Computed values

SiO2 (#70)
functional: DFT-LDA
electron effective mass m*: 0.52 m0
lab value: SiO2 (amorphous): electron mass = 0.5 m_e (film, tunnelling effective mass, thermally grown thin oxide, Fowler-Nordheim tunnelling)

baddeleyite TiO2, at 6 gigapascals
functional: DFT (PBE)
calculated E_gap: 2.27 eV
lab value: TiO2 (phase not stated) at ambient pressure: band gap = 3.05 eV (at T above 800 K)

wurtzite AlSb (#186)
functional: SevenNet-0 (machine-learned potential)
polycrystalline shear modulus in the Voigt-Reuss-Hill approximation: 17.52 GPa
VRH-averaged elastic modulus E: 47.10 GPa
elastic stiffness c11: 74.06 GPa
elastic stiffness c12: 39.95 GPa
elastic stiffness c13: 36.03 GPa
elastic stiffness c33: 79.92 GPa
lab value: AlSb (F-43m): Young's modulus = 83 GPa (polycrystal, 298 K); AlSb (zincblende, F-43m): shear modulus = 31.1 GPa (isotropic polycrystal average)

FeCuSe2 (#111)
functional: DFT (PBEsol)
a: 5.346 Å
cell length c: 5.326 Å
ρ_calc: 6.051 g/cm³
mean NN distance: 2.367 Å
minimum first-shell coordination distance d_min of Cu: 2.401 Å
maximum distance from Cu to its first-shell neighbors: 2.673 Å
lab value: FeCuSe2 (eskebornite, Pm-3m): density = 5.44 g/cm³ (calculated from X-ray cell)

Nb2V2ZrN5 (#44)
functional: r2SCAN+SOC
near-Fermi-level density of states (DOS, window half-width ≈ 0.2 eV): 0.527 states/eV per atom

PtTiSi (#216), +1% uniaxial strain parallel to [001]
functional: DFT (PBE)
V/N: 17.1 Å3/atom

ZrSiO4 (P-4m2)
functional: DFT (PBEsol)
ρ_calc: 5.066 g/cm³
mean NN distance: 1.887 Å
a: 3.324 Å
cell length c: 5.437 Å
mean bond length between the Si site and its 4 nearest neighbours: 1.822 Å
lab value: ZrSiO4 (phase not stated): density = 4.6 g/cm³ (tetragonal)

ordered In0.5Ga0.5Sb (#156), -1% biaxial strain parallel to (0001)
functional: DFT (PBEsol)
remark: without LO-TO splitting
highest Γ-point phonon frequency: 211 cm⁻¹

BiVTe4 (P-6m2)
functional: r2SCAN+rVV10
near-Fermi-level density of states (DOS, window half-width ≈ 0.2 eV): 0.470 states/eV per atom
degree of spin polarisation around E_F: 20.06 %
largest atomic spin magnetic moment: 1.317 Bohr magnetons

GaSc3Y2N6 (#156)
functional: DFT (r2SCAN)
remark: doubtful: it includes the strain energy of another functional's geometry
formation enthalpy: -1.74 eV atom⁻¹

Ti2Ni (#225)
functional: MACE-MPA-0 (machine-learned potential)
V/N: 16.2 Å3/atom
lab value: Ti2Ni (Fd-3m): volume = 15.11 Å³/atom (diffraction)

Pt6FeMn (#123)
functional: SevenNet-0 (machine-learned potential)
remark: without LO-TO splitting
highest Γ-point phonon frequency: 174 cm⁻¹

AlPtMo3Nb3 (#146)
functional: SevenNet-l3i5 (machine-learned potential)
polycrystalline shear modulus in the Voigt-Reuss-Hill approximation: 70.59 GPa
VRH-averaged elastic modulus E: 190.1 GPa
elastic stiffness c11: 294.1 GPa
elastic stiffness c12: 155.8 GPa
elastic stiffness c13: 168.2 GPa
elastic stiffness c33: 284.2 GPa

SnCd3Sc2O8 (#8)
functional: revTPSS
remark: doubtful: it includes the strain energy of another functional's geometry
formation enthalpy: -1.97 eV atom⁻¹

Cd2HgF6 (P-3m1), -1.5% biaxial strain in the (0001) plane
functional: MACE-MPA-0 (machine-learned potential)
elastic strain energy: 1.207 meV atom⁻¹
average in-plane stress (tensile positive): -0.896 GPa

SnZnCs6S6 (#8), -1.2% biaxial strain parallel to (100)
functional: DFT (PBEsol)
remark: doubtful
hole effective mass (harmonic mean over directions): 5.385 m0

ordered Ga0.5In0.5 (#166)
functional: DFT (PBE)
formation enthalpy: 0.05 eV atom⁻¹

RbKCa2F6 (Fm-3m)
functional: PW91
electron effective mass m*: 0.54 m0

Rh (#225), at 6 gigapascals
functional: DFT (PBEsol)
a: 3.759 Å
ρ_calc: 12.87 g/cm³
mean NN distance: 2.658 Å
minimum first-shell coordination distance d_min of Rh: 2.658 Å
maximum distance from Rh to its first-shell neighbors: 2.658 Å
ΔV/V_0: -1.907 %
lab value: Rh (fcc, Fm-3m) at ambient pressure: a = 3.804 Å, density = 12.44 g/cm³ (293 K)

HfTi2V3N6 (C2/m)
functional: DFT-LDA
calculated E_gap: 0.00 eV

CdTe (#194)
functional: PET-OMat-S (machine-learned potential)
V/N: 29.3 Å3/atom
lab value: CdTe (F-43m): volume = 34.01 Å³/atom (diffraction)

B2NP (#156)
functional: PET-OMat-S (machine-learned potential)
polycrystalline shear modulus in the Voigt-Reuss-Hill approximation: 179.3 GPa
VRH-averaged elastic modulus E: 418.4 GPa
elastic stiffness c11: 424.3 GPa
elastic stiffness c12: 75.97 GPa
elastic stiffness c13: 75.18 GPa
elastic stiffness c33: 603.0 GPa

ordered Sn0.5Si0.5O2 (#65)
functional: GW (G0W0@PBE)
calculated direct gap E_g,dir: 4.139 eV

SnSr2S4 (#40), -1% uniaxial strain parallel to [100]
functional: HSE06@PBE
calculated direct gap E_g,dir: 3.557 eV